Simulation summary

Calculations on La2MgSnO6 [P21/c] with r2SCAN+U yield a ΔEf of -3.16 eV/atom.
Calculations on LuNpS2 [R-3m] with r²SCAN yield a ΔEf of -2.08 eV/atom.
With r²SCAN, we obtain for AgF [P63/mmc] a ΔEf of -1.06 eV/atom. As measured, AgF (Fm-3m) has a formation enthalpy of -205 kJ/mol (at 298 K, from a thermochemical table).
Calculations on Hf4KRbSb4ON [P4/mmm] with r²SCAN yield a ΔEf of -1.20 eV/atom.
Calculations on Ba4AgTa3O12 [Im-3m] with r²SCAN yield a ΔEf of -2.99 eV/atom.
Calculations on calcium titanium oxide (Ca6TiO8) [Fm-3m] with r²SCAN yield a ΔEf of -3.28 eV/atom.
With r2SCAN+rVV10, we obtain for NaLiZnGa2Te5 [P212121] a ΔEf of -0.65 eV/atom.
Calculations on yttrium nickel rhodium arsenide (YNi3Rh3As4) [P-6m2] with r²SCAN yield a ΔEf of -0.64 eV/atom.
With vdW-DF-cx, we obtain for the Cs-Hg compound Cs2Hg [R-3m] a ΔEf of -0.10 eV/atom.
With r2SCAN+rVV10, we obtain for magnesium cadmium tin telluride (Mg4Cd10SnTe16) [I-42m] a ΔEf of -0.58 eV/atom.
Calculations on gadolinium bismuth oxide (Gd3BiO6) [R-3m] with r²SCAN yield a ΔEf of -3.00 eV/atom.
With r²SCAN, we obtain for AlZnPSe [Pmn21] a ΔEf of -0.79 eV/atom.
With r²SCAN, we obtain for RbHf3N4 [R-3m] a ΔEf of -1.62 eV/atom.
With r²SCAN, we obtain for stillwellite-type BaBAsO5 a ΔEf of -2.38 eV/atom.
With r2SCAN+rVV10, we obtain for Y5As4Te [Immm] a ΔEf of -1.81 eV/atom.
With r²SCAN, we obtain for indium tungsten oxide (InWO3) [Fd-3m] a ΔEf of -1.78 eV/atom.
Calculations on orthorhombic beta-AlLiO2 with r²SCAN yield a ΔEf of -2.96 eV/atom. Measurements on AlLiO2 (P41212) find a formation enthalpy of -1188 kJ/mol (298.15 K, isoperibol solution calorimetry).
With r2SCAN+U, we obtain for lithium chromium vanadium oxide (LiCrV4O12) [C2/c] a ΔEf of -2.34 eV/atom.
Calculations on ScSm2Ba3Li3O9 [C2/c] with r2SCAN+rVV10 yield a ΔEf of -3.06 eV/atom.
With r²SCAN, we obtain for Au8GeAs15 [P1] a ΔEf of -0.01 eV/atom.
With r2SCAN+rVV10, we obtain for Na2Si4O9 [P-1] a ΔEf of -2.83 eV/atom.
Calculations on Sc2ZrCo [Pnma] with r²SCAN yield a ΔEf of -0.13 eV/atom.
With r²SCAN, we obtain for Pb3SiO5 [P21] a ΔEf of -1.87 eV/atom.
Calculations on CuPN2 [I-42d] with r2SCAN+rVV10 yield a ΔEf of -0.33 eV/atom.
With r²SCAN, we obtain for sodium niobium nitride (NaNbN2) [P3121] a ΔEf of -0.91 eV/atom.
Calculations on Ba2InNb3O10 [Amm2] with r²SCAN yield a ΔEf of -2.88 eV/atom.
Calculations on manganese aluminum rhenium oxide (MnAlReO7) [P-3] with r2SCAN+U+rVV10 yield a ΔEf of -2.16 eV/atom.
Calculations on titanium oxide (TiO2) [I4/m] with r²SCAN yield a ΔEf of -3.28 eV/atom. Experimentally, TiO2 (tetragonal) has a formation enthalpy of -945.4 kJ/mol (298 K).
Calculations on Cs8N21OH [Pmm2] with r²SCAN yield a ΔEf of -0.29 eV/atom.
With r2SCAN+rVV10, we obtain for Th2NaO2Te2Cl [I4/mmm] a ΔEf of -2.68 eV/atom.
With r²SCAN, we obtain for the Mg-Rh-Pd compound Mg5Rh2Pd [P4mm] a ΔEf of -0.50 eV/atom.
Calculations on delafossite CuCoO2 [R-3m] with r²SCAN yield a ΔEf of -1.11 eV/atom.